| Crystal | Space group | System | observed | Theory | Remark | Result |
|---|---|---|---|---|---|---|
| chalcopyrite-type CuN₂P | - | +2.4% uniaxial strain along [001] | - | HSE06 hybrid DFT | - | computed band gap E_g 3.50 eV |
| Te | P3₁21 | +0.5% uniaxial strain along [0001] | unstrained Te (P3221): highest zone-centre phonon = 142 cm⁻¹ (Raman) | PET-OMat-S (machine-learned potential) | without LO-TO splitting | highest phonon wavenumber at q = 0 (without LO–TO splitting) 135 cm-1 |
| Cd₂S₂Se₂Ti | Fmm2 | on the lattice of Cd2SnSe2S2 | - | DFT (PBEsol) | - | lowest zone-center optical phonon frequency (negative if imaginary) 41.34 cm-1; average ε_∞ 7.165; orientationally averaged refractive index in the long-wavelength limit 2.677 |
| NbSSe₃W | P3m1 | - | - | optPBE-vdW | - | atomic volume 21.7 Å^3/atom |
| CdMgSc₈Zr₂ | I4/mmm | +1.6% biaxial strain in the (110) plane | - | PET-OMat-S (machine-learned potential) | - | atomic volume 24.1 Å^3/atom |
| Hf₂InZr | P4/mmm | - | - | HISS | - | bulk modulus B_0 102 GPa |
| GaGeLa₂Zn₂ | P6̄m2 | - | - | DFT (PBEsol) | without LO-TO splitting | highest phonon wavenumber at q = 0 (without LO–TO splitting) 235 cm-1 |
| AlSn3Cu2 | Fmm2 | - | - | r2SCAN meta-GGA | - | crystal density 7.378 g/cc; average nearest-neighbor distance 2.756 Å; unit cell dimension a 5.475 Å; lattice constant b 9.143 Å; cell length c 9.176 Å; avg. distance from Al to its 15 NNs 3.196 Å |
| GeSiTa₂Zr₂ | P4mm | - | - | DFT-LDA | - | density of states within about 0.2 eV of the Fermi energy 0.670 states/eV per atom |
| Be₂Mg₂Se₃Te | R3m | +2% uniaxial strain along [1-100], other dimensions held | - | DFT (PBEsol) | - | energy relative to the unstrained structure 2.250 meV atom⁻¹; uniaxial stress (+ tensile, − compressive) 1.554 GPa |
| CdHgSTe | R3m | -3.6% biaxial strain in the (10-10) plane | - | r2SCAN meta-GGA | - | computed band gap E_g 0.00 eV |
| Ga₂Mg₃O₆ | R3m | - | - | GAM | doubtful: it includes the strain energy of another functional's geometry | formation energy -1.97 eV per atom |